Simulation summary

crystal	space group	case	method	result	experimental value
B₃P₄Sc	Imm2, no. 44	at a pressure of 3 GPa	rVV10	cell length a 3.201 Å; b lattice parameter 10.28 Å; length of lattice vector c 7.422 Å; D_calc 2.737 g/cm3; mean NN distance 1.950 Å; average distance from the P site to its first coordination shell 1.902 Å	-
orthorhombic palladium monogermanide	-	-	DFT-PBE	atomic volume 16.8 A^3/atom	volume = 15.75 Å³/atom (diffraction)
Hf3Al3C5	P63/mmc	-0.5% biaxial strain in the (0001) plane	DFT-PBE	cell length a 3.312 Å; length of lattice vector c 27.55 Å; D_calc 8.585 g/cm3; mean NN distance 2.129 Å; minimum first-shell distance around Hf 2.275 Å; distance from hafnium to the furthest atom in its first coordination sphere 2.459 Å	-
PtW	P4/mmm, no. 123	-4.5% axial strain in the [110] direction	optB88-vdW	N(E) within ~0.2 eV of EF 0.701 states/eV per atom; mean magnitude of the group velocity on the Fermi surface 4.682 10⁵ m/s; E_strained − E_unstrained 19.22 meV per atom; longitudinal stress in uniaxial tension (+) or compression (−) -8.146 GPa	-